K2Te [Fm-3m] by revTPSS -> cell volume per atom 47 Å3/atom; vs measured: volume = 46.50 Å³/atom (diffraction)
Mn5O12Si3 [Ia-3d] by B3LYP -> heat of formation -2.5 eV per atom
chalcopyrite AgGaS2 [I-42d], on the r2SCAN structure by HSE06 (remark: on the structure from r²SCAN, of the electrons alone, at long wavelengths) -> optical refractive index 2.39, optical birefringence 0.0551; vs measured: refractive index = 2.4 (chalcopyrite, mid-infrared), size of the birefringence = 0.053 (single crystal, negative (ne < no))
AgCs2S4V [Fddd], structure from r2SCAN with the rVV10 vdW correction by GLLB-SC -> calculated electronic band gap 2.3 eV
diamond-cubic Ge [Fd-3m], r2SCAN-optimized structure by TASK -> calculated electronic band gap 0.7 eV
O8W2Zr [P213], r2SCAN-optimized structure by G0W0@r2SCAN, plus r2SCAN's shift by spin-orbit coupling -> calculated min. direct gap 6.04 eV; vs measured: band gap = 4.0 eV (powder)
CoCu2S4Sn [I-42m] by optB86b-vdW (remark: without LO-TO splitting) -> maximum zone-center phonon frequency (no LO-TO splitting) 324 cm-1
CsCl-type CoZr by r2SCANh -> net magnetization 0.5 μB/atom